{"formula": "dry ice (CO2)", "case": "under an applied pressure of 8 GPa", "xc": "r2SCAN-L", "orientationally averaged effective hole mass (harmonic average) [m_e]": 3.129}
{"formula": "B2 CoGa", "case": "+0.75% equibiaxial strain in (111)", "xc": "r2SCAN+rVV10", "cell volume per atom [Å3/atom]": 11.5, "experiment": "unstrained CoGa (Pm-3m): volume 11.98 Å³/atom (diffraction)"}
{"formula": "Cs2PbTe2", "sg": "Ibam", "case": "-1.2% biaxial strain in the (001) plane", "xc": "HSE06", "d_max from Te to its first coordination shell [Å]": 3.147, "lattice strain perpendicular to the (001) planes [%]": 0.847}
{"formula": "ordered Ba0.25Sr0.75O2", "sg": "Pmm2, No. 25", "xc": "evGW0@r2SCAN", "theoretical band gap Eg [eV]": 5.38}
{"formula": "In5NSb4", "sg": "R3m, No. 160", "xc": "PBEsol", "cell volume per atom [Å3/atom]": 30.5}
{"formula": "Ca2RuAgO6", "sg": "R3, No. 146", "xc": "MACE-MPA-0 (machine-learned potential)", "bulk modulus B [GPa]": 50}
{"formula": "C4H5BrAtN3", "sg": "P-1, No. 2", "xc": "rVV10", "remark": "doubtful", "orientationally averaged effective hole mass (harmonic average) [m_e]": 3.622}
{"formula": "L12 TiAl3", "sg": "Pm-3m, No. 221", "case": "-3% uniaxial strain parallel to [110]", "xc": "GW (G0W0 from PBE)", "DOS near EF (about ±0.2 eV) [states/eV per atom]": 0.597, "avg. Fermi velocity vF [10⁵ m/s]": 5.246}
{"formula": "SrIr2Si2", "sg": "I4/mmm", "case": "+3% uniaxial strain along [100]", "xc": "HSE06", "theoretical band gap Eg [eV]": 0.00}
{"formula": "CaCdAl4Ge2", "sg": "R-3m, No. 166", "xc": "PBEsol", "cell volume per atom [Å3/atom]": 20.9}
{"formula": "AgTaO3", "sg": "Pm-3m, No. 221", "case": "fixed KTaO3 cell", "xc": "LDA", "stiffness matrix element C44 [GPa]": 58.39, "VRH Poisson's ratio": 0.314, "longitudinal sound speed in the polycrystalline material [km s⁻¹]": 6.062, "transverse acoustic velocity vT in polycrystalline form [km s⁻¹]": 3.157, "Debye temperature from elastic constants [K]": 456.6}
{"formula": "Zn2VSe4", "sg": "I-4, No. 82", "xc": "MACE-MPA-0 (machine-learned potential)", "ΔEf [eV atom⁻¹]": -0.56}
{"formula": "GaAl3P2Sb2", "sg": "Amm2, No. 38", "case": "-3% uniaxial strain parallel to [001]", "xc": "HSE06", "d_max from P to its first coordination shell [Å]": 2.432, "average Poisson strain [%]": 0.985}
{"formula": "BaGe3O4", "sg": "P-62c, No. 190", "case": "+1.6% equibiaxial strain in (10-10)", "xc": "GW (G0W0 from HSE06)", "theoretical band gap Eg [eV]": 3.79}
{"formula": "Ni2AuIn2", "sg": "P3m1", "xc": "r2SCAN+rVV10", "ΔEf [eV atom⁻¹]": -0.17}
{"formula": "In2S3", "sg": "Cc", "case": "-1.5% uniaxial strain along [010]", "xc": "HSE06", "cell volume per atom [Å3/atom]": 26.7, "experiment": "unstrained In2S3 (R-3c): volume 21.83 Å³/atom (diffraction)"}
{"formula": "Sr2AgO2I", "sg": "R-3m", "xc": "vdW-DF", "cell volume per atom [Å3/atom]": 26.6}
{"formula": "Mn3Si", "sg": "Pm-3m, No. 221", "case": "fixed Mn3Ge cell", "xc": "PBEsol", "stiffness matrix element C12 [GPa]": 175.8, "stiffness matrix element C44 [GPa]": 136.3, "maximum atom-resolved spin moment [μB]": 1.659, "VRH Poisson's ratio": 0.347, "longitudinal sound speed in the polycrystalline material [km s⁻¹]": 6.303, "transverse acoustic velocity vT in polycrystalline form [km s⁻¹]": 3.054, "experiment": "unstrained Mn3Si (DO3, Fm-3m): ordered moment 1.72 μB (for Mn, B site)"}
{"formula": "MgHfN2", "sg": "P3m1, No. 156", "case": "-1% equibiaxial strain in (11-20)", "xc": "PET-MAD-S 1.6 (machine-learned potential)", "cell volume per atom [Å3/atom]": 12.2}
{"formula": "defect chalcopyrite CoGa2S4", "case": "moments aligned in the same direction", "xc": "r2SCAN", "theoretical band gap Eg [eV]": 1.39}
{"formula": "MoPd8", "sg": "I4/mmm, No. 139", "xc": "PBEsol", "cell volume per atom [Å3/atom]": 14.5}
{"formula": "TlHBr2", "sg": "I4/mcm, No. 140", "xc": "r2SCAN", "electron effective mass m* [m_e]": 0.31}
{"formula": "MgPb4S3Se2", "sg": "I4/mmm, No. 139", "xc": "rev-vdW-DF2", "remark": "doubtful: it includes the strain energy of another functional's geometry", "ΔEf [eV atom⁻¹]": -0.76}
{"formula": "scheelite LuNbO4", "sg": "I41/a", "xc": "WC", "theoretical band gap Eg [eV]": 3.75}